First-principles data

Within r²SCANh, B-V<sub>2</sub>O<sub>5</sub> is found to have a calculated direct gap E<sub>g</sub>^dir of 2.65 eV, a mass per unit volume of 4.27 g/cm³ and a ΔE vs. competing phases of 59 meV per atom. Measurements on V2O5 (Pmmn) find a smallest direct gap of 2.3 eV (powder, diffuse reflectance). Measurements on V2O5 (shcherbinaite, Pmmn) find a density of 3.36 g/cm³ (synthetic).
Within hybrid DFT (HSE06), rhombohedral Cu<sub>3</sub>MoAsSe<sub>3</sub> (space group R3m, rhombohedral) is found to have a calculated direct gap E<sub>g</sub>^dir of 1.74 eV and a calculated band gap including spin-orbit coupling of 1.24 eV.
Within hybrid DFT (HSE06), orthorhombic SrCaBN<sub>2</sub>Cl (space group Pnma, orthorhombic) is found to have a calculated direct gap E<sub>g</sub>^dir of 4.33 eV.
rhombohedral YWN<sub>3</sub> (space group R3c, rhombohedral) was studied in hybrid DFT (HSE06), where its calculated direct gap E<sub>g</sub>^dir equals 2.58 eV.
monoclinic Li<sub>2</sub>CdSiSe<sub>4</sub> (space group P2<sub>1</sub>, monoclinic) was studied in hybrid DFT (HSE06), where its calculated direct gap E<sub>g</sub>^dir equals 3.45 eV and its calculated band gap including spin-orbit coupling equals 3.32 eV.
triclinic Cs<sub>2</sub>As<sub>6</sub>Te (space group P-1, triclinic) was studied in r²SCAN+rVV10, where its calculated direct gap E<sub>g</sub>^dir equals 1.44 eV.
Within hybrid DFT (HSE06), trigonal Sr<sub>5</sub>Ta<sub>4</sub>O<sub>15</sub> (space group P-3c1, trigonal) is found to have a calculated direct gap E<sub>g</sub>^dir of 4.95 eV. When Sr5Ta4O15 (P-3m1) is measured, the band gap is 4.75 eV (powder).
triclinic Mo<sub>4</sub>Cr<sub>4</sub>Tc<sub>4</sub>Si<sub>23</sub> (space group P1, triclinic) was studied in hybrid DFT (HSE06), where its calculated direct gap E<sub>g</sub>^dir equals 0.90 eV and its calculated band gap including spin-orbit coupling equals 0.67 eV.
Within DFT (r2SCAN), orthorhombic TlV<sub>3</sub>O<sub>8</sub> (space group Cmcm, orthorhombic) is found to have a calculated direct gap E<sub>g</sub>^dir of 1.69 eV.
Within hybrid DFT (HSE06), orthorhombic Na<sub>2</sub>SiAs<sub>2</sub> (space group Ibam, orthorhombic) is found to have a calculated direct gap E<sub>g</sub>^dir of 1.63 eV.
Within r²SCAN+rVV10, tetragonal Hg<sub>2</sub>InAs<sub>2</sub>Se<sub>6</sub> (space group P-42c, tetragonal) is found to have a calculated direct gap E<sub>g</sub>^dir of 1.76 eV.
tetragonal Cu<sub>2</sub>InGaS<sub>4</sub> (space group I-4, tetragonal) was studied in hybrid DFT (HSE06), where its calculated direct gap E<sub>g</sub>^dir equals 1.71 eV and its calculated band gap including spin-orbit coupling equals 1.70 eV.